First-principles data

| Compound | Symmetry | Method | Cell volume per atom [A^3/atom] | measured |
|---|---|---|---|---|
| TiTcH$_3$ | P4/nmm | r2SCAN | 7.7 | - |
| SrPd$_3$Ga$_2$ | P6/mmm | r2SCAN | 18.5 | - |
| LuAlF$_6$ | Fm-3m | PBE0 | 15.3 | - |
| SrMg$_5$Sb$_2$As$_2$ | P-3m1 | r2SCAN | 25.6 | - |
| LiZrOsSn | F-43m | r2SCAN | 17.0 | - |
| SnMoO$_4$ | I4$_1$/a | r²SCAN+rVV10 | 13.9 | - |
| CaIn$_2$Te | P4/mmm | PBEsol | 29.3 | - |
| Y$_5$PdTe$_4$ | I4/m | r2SCAN | 28.8 | - |
| SbAsO4 | I41/amd | r2SCAN | 13.6 | SbAsO4 (P21/m): volume 14.65 Å³/atom (diffraction) |
| K2ZrS3 | C2/c | r²SCAN+rVV10 | 28.4 | - |
| BaGaSiH | P3m1 | r²SCAN+rVV10 | 20.5 | volume 21.11 Å³/atom (diffraction) |
| LiHg$_3$ | P6$_3$/mmc | r2SCAN | 21.5 | - |